First-principles data

crystal; symmetry; case; method; remark; V/N [Å^3/atom]; experiment
RaMgPH; P3m1, #156; -1% biaxial strain in the (0001) plane; DFT-PBEsol; -; 21.7; -
Sc2S2Se; Immm, #71; +2% uniaxial strain along [001]; DFT-PBEsol; -; 22.2; -
Cd2STe; Pmn21, #31; at 1 GPa; DFT (LDA); -; 27.7; -
dinickel boride; I4/mcm, #140; +1.2% uniaxial strain along [001]; DFT-r2SCAN; -; 8.6; unstrained Ni2B (I4/mcm): volume 8.82 Å³/atom (diffraction)
Ti6W3NiPd2; Immm; -; EAM (force field); -; 16.6; -
WO3; P4/nmm; -; DFT-HSE06; -; 13.9; volume 13.83 Å³/atom (diffraction)
Rb2NaGaI4; P2/m, #10; -; DFT-r2SCAN; -; 42.4; -
IrGe2; Pnnm; -; SG4; -; 16.8; -
Ga4Sn2TeS; I-4, #82; -; DFT-HSE06; -; 27.6; -
K2InScS4; P-3m1; -; LAK; -; 23.9; -
BaMg2O3; Immm, #71; at 4 GPa; rMS-RPBEl; -; 13.2; -
Y2NiZnSi2; Pmm2, #25; at 5 GPa; HSEsol; doubtful: the cell's symmetry or starting geometry may have kept it from a lower structure; 17.7; -
BaSrC4; P-1; -; DFT-PBEsol; -; 20.6; -
rhombohedral graphite (C); R-3m; at 4 GPa; vdW-DF-cx; -; 8.0; C (R-3m) at ambient pressure: volume 8.74 Å³/atom (diffraction)
RbLaO2; P63/mmc, #194; -; r2SCAN+D4; -; 19.6; RbLaO2 (R-3m): volume 19.82 Å³/atom (diffraction)
zinc metavanadate; C2, #5; -; DFT-HSE06; -; 13.6; -
In4GaSb5; Imm2, #44; -; DFT-PBEsol; -; 33.3; -
Cs4Na4PoTe3; I4mm, #107; -; vdW-DF-C09; -; 39.4; -
tellurium trioxide; R-3c, #167; -2% biaxial strain in the (0001) plane; DFT (LDA); -; 10.8; unstrained TeO3 (R-3c): volume 11.35 Å³/atom (diffraction)
TaMoZn4; F-43m; -; rMS-RPBEl; -; 14.1; -
Sr2SCl2; P-3m1, #164; -; optB88-vdW; doubtful: it relaxed to a cell whose proportions differ from the given one's by over 8%; 28.5; -
Sc2SiTe; R-3m, #166; +2% biaxial strain in the (10-10) plane; PET-OMat-S (machine-learned potential); -; 23.7; -
AgCu5; P4/mmm; -1.5% uniaxial strain along [110]; EAM (force field); -; 12.8; -
TaW2Ti; C2/m, #12; -; DFT-HSE06; -; 16.4; -
Al5N3P2; R3m, #160; -; DFT-HSE06; -; 13.9; -
BaTaNO2; P4mm, #99; -; r2SCAN+D3(BJ)-ATM; -; 14.1; -
BaB2SnO6; R-3; -; PET-OMAD-S (machine-learned potential); -; 12.9; -
Al3InSe4; Pm-3m, #221; -; DFT-HSE06; -; 21.4; -
molybdenum; -; +1.5% uniaxial strain along [001]; EAM (force field); -; 15.7; unstrained Mo (Im-3m): volume 15.59 Å³/atom (diffraction)
SnPbSi2Te6; P312, #149; -; DFT (LDA); -; 30.0; -
Au3PS4; P-43m, #215; -; PET-OMAD-S (machine-learned potential); -; 20.4; -
zirconium triselenide; P21/m, #11; -1% uniaxial strain along [010]; HSE06+D3(BJ); -; 22.3; unstrained ZrSe3 (P21/m): volume 23.74 Å³/atom (diffraction)